TbMnSi (P4/nmm): theory against experiment

Volume
- calculated, r2SCAN meta-GGA: 19.38 Å³/atom
- measured: 19.09 Å³/atom (diffraction)